Crystal  Symmetry  System  Functional  Remark  Result  lab value
NaLiO8Cl2  Amm2, no. 38  ε_biax = +2.4% in the (100) plane  PBE  doubtful  cell parameter a 6.905 Å; unit cell dimension c 7.087 Å; maximum first-shell Li–neighbour separation r_max 2.389 Å  -
ZnO  P42/mnm  +0.5% biaxial strain in the (001) plane  PBE  -  cell parameter a 5.651 Å; unit cell dimension c 3.271 Å; mass density 5.175 g/cm3; average nearest-neighbor distance 1.974 Å; shortest Zn nearest-neighbour distance 1.974 Å; maximum first-shell Zn–neighbour separation r_max 2.044 Å  unstrained ZnO (zincite, P63mc): density 5.6 g/cm³
KSn2NF2  P-6m2, no. 187  under 2 GPa pressure  PBEsol  -  cell parameter a 3.368 Å; unit cell dimension c 10.13 Å; mass density 5.483 g/cm3; average nearest-neighbor distance 2.504 Å; ⟨d⟩ from the N site to its 6 NNs 2.461 Å  -
Sr2FeTaO6  P4/mmm, no. 123  -  r2SCAN  -  cell parameter a 3.962 Å; unit cell dimension c 8.100 Å; mass density 6.636 g/cm3; average nearest-neighbor distance 2.108 Å; shortest O nearest-neighbour distance 1.957 Å; maximum first-shell O–neighbour separation r_max 2.093 Å  -
Ti2Se3Te  P3m1, no. 156  ε_biax = -0.5% in the (0001) plane  PBE+D3(BJ)  -  cell parameter a 3.475 Å; unit cell dimension c 12.72 Å; mass density 5.747 g/cm3; average nearest-neighbor distance 2.589 Å; shortest Ti nearest-neighbour distance 2.516 Å; maximum first-shell Ti–neighbour separation r_max 2.797 Å  -
InVO3  R32, no. 155  -  PBE  -  cell parameter a 5.364 Å; unit cell dimension c 14.07 Å; mass density 6.075 g/cm3; average nearest-neighbor distance 2.054 Å  -
Zr2SiPb  Pmn21, no. 31  ε_[010] = -1%, uniaxial  PBEsol  -  cell parameter a 3.975 Å; b-axis lattice constant 7.330 Å; unit cell dimension c 5.668 Å; mass density 8.402 g/cm3; average nearest-neighbor distance 2.746 Å; shortest Si nearest-neighbour distance 2.705 Å  -
ErCo8Al3  P3m1, no. 156  -  PBE  -  cell parameter a 4.772 Å; unit cell dimension c 7.826 Å  -
Si5C4Ge  R3m  -  PBEsol  doubtful: the cell's symmetry or starting geometry may have kept it from a lower structure  cell parameter a 3.053 Å; unit cell dimension c 44.49 Å; mass density 3.622 g/cm3; average nearest-neighbor distance 1.939 Å; shortest Si nearest-neighbour distance 1.869 Å; maximum first-shell Si–neighbour separation r_max 1.913 Å  -
Sr2TiTaO6  P4/mmm, no. 123  -  PBEsol  -  cell parameter a 3.967 Å; unit cell dimension c 7.938 Å; mass density 6.646 g/cm3; average nearest-neighbor distance 2.126 Å; shortest O nearest-neighbour distance 1.983 Å; maximum first-shell O–neighbour separation r_max 1.986 Å  -
HfZr2TaSe8  R3m, no. 160  under 4 GPa pressure  PBEsol  -  cell parameter a 4.853 Å; unit cell dimension c 34.72 Å; mass density 8.258 g/cm3; average nearest-neighbor distance 2.625 Å; ⟨d⟩ from the Ta site to its 8 NNs 2.744 Å  -
2H-CuGaO2  P63/mmc  +3% biaxial strain in the (0001) plane  PBE  -  cell parameter a 3.112 Å; unit cell dimension c 11.43 Å; mass density 5.726 g/cm3; average nearest-neighbor distance 1.914 Å; shortest O nearest-neighbour distance 1.868 Å; maximum first-shell O–neighbour separation r_max 2.051 Å  unstrained CuGaO2 (R-3m): density 6.034 g/cm³ (X-ray)
CsBa  C2/m, no. 12  ε_[010] = -0.5%, uniaxial  PBEsol  -  cell parameter a 9.447 Å; b-axis lattice constant 28.23 Å; unit cell dimension c 4.586 Å; mass density 2.936 g/cm3; average nearest-neighbor distance 4.480 Å; shortest Cs nearest-neighbour distance 4.402 Å  -
TiV3O8  P2/m, no. 10  ε_biax = +0.5% in the (001) plane  r2SCAN  -  cell parameter a 4.583 Å; b-axis lattice constant 2.883 Å; unit cell dimension c 9.089 Å; mass density 4.545 g/cm3; average nearest-neighbor distance 1.910 Å; shortest O nearest-neighbour distance 1.883 Å  -
CdZnC4N4S4  I-4  +1.2% uniaxial strain along [001]  PBEsol  -  cell parameter a 11.01 Å; unit cell dimension c 4.737 Å; mass density 2.372 g/cm3; average nearest-neighbor distance 1.459 Å; shortest C nearest-neighbour distance 1.175 Å; maximum first-shell C–neighbour separation r_max 1.175 Å  unstrained CdZnC4N4S4 (I-4): a = 11.135, c = 4.376 Å (X-ray diffraction)
cobalt metal  Fm-3m, no. 225  ferromagnetic  PBEsol  -  cell parameter a 3.471 Å; mass density 9.364 g/cm3; average nearest-neighbor distance 2.454 Å  Co (fcc, Fm-3m): density 8.8 g/cm³ (298 K); Co (α, fcc, Fm-3m): a = 3.552 Å (phase stable above 400 C)
La2YLuO6  Pm, no. 6  ε_[010] = -3.6%, uniaxial  PBE  -  cell parameter a 6.037 Å; b-axis lattice constant 3.718 Å; unit cell dimension c 6.680 Å; mass density 7.063 g/cm3; average nearest-neighbor distance 2.294 Å; shortest Y nearest-neighbour distance 2.220 Å  -
CdI2-type magnesium diiodide  -  ε_biax = -1% in the (0001) plane  PBE+D3(BJ)  -  cell parameter a 4.080 Å; unit cell dimension c 6.864 Å; mass density 4.668 g/cm3; average nearest-neighbor distance 2.899 Å; shortest I nearest-neighbour distance 2.899 Å; maximum first-shell I–neighbour separation r_max 2.899 Å  unstrained MgI2 (CdI2 type, P-3m1): a = 4.14, c = 6.9 Å; unstrained MgI2 (P-3m1): density 4.43 g/cm³ (observed density)
NiIn2S4  Fd-3m  -  PBEsol  -  cell parameter a 10.37 Å; mass density 4.963 g/cm3; average nearest-neighbor distance 2.325 Å; shortest S nearest-neighbour distance 2.210 Å; maximum first-shell S–neighbour separation r_max 2.210 Å  a = 10.464 Å (spinel), density 4.794 g/cm³ (spinel, X-ray density)
In3Ga3N4Sb2  Cm, no. 8  ε_biax = -1.5% in the (100) plane  PBEsol  -  cell parameter a 12.88 Å; b-axis lattice constant 3.418 Å; unit cell dimension c 10.09 Å; mass density 6.768 g/cm3; average nearest-neighbor distance 2.126 Å; shortest In nearest-neighbour distance 2.139 Å  -
YScAl2N4  Pmm2  -0.75% biaxial strain in the (100) plane  PBE  -  cell parameter a 3.089 Å; b-axis lattice constant 4.557 Å; unit cell dimension c 6.143 Å; mass density 4.683 g/cm3; average nearest-neighbor distance 2.109 Å; shortest Al nearest-neighbour distance 2.031 Å  -
scheelite-type samarium orthoarsenate  -  -  PBEsol  -  cell parameter a 5.094 Å; unit cell dimension c 11.30 Å; mass density 6.553 g/cm3; average nearest-neighbor distance 1.834 Å; shortest O nearest-neighbour distance 1.721 Å; maximum first-shell O–neighbour separation r_max 1.721 Å  -
B2 caesium chloride  -  under 1.5 GPa pressure  PBEsol  -  cell parameter a 3.981 Å; mass density 4.432 g/cm3; average nearest-neighbor distance 3.447 Å; shortest Cl nearest-neighbour distance 3.447 Å; maximum first-shell Cl–neighbour separation r_max 3.447 Å; ΔV/V -6.528 %  CsCl (Pm-3m) at ambient pressure: a = 4.123 Å; CsCl (cubic, Pm-3m) at ambient pressure: density 3.97 g/cm³
BaNi2PAs  I4mm, no. 107  ε_biax = +1% in the (001) plane  PBEsol  -  cell parameter a 4.001 Å; unit cell dimension c 11.73 Å; mass density 6.378 g/cm3; average nearest-neighbor distance 2.479 Å; shortest Ni nearest-neighbour distance 2.230 Å; maximum first-shell Ni–neighbour separation r_max 2.337 Å  -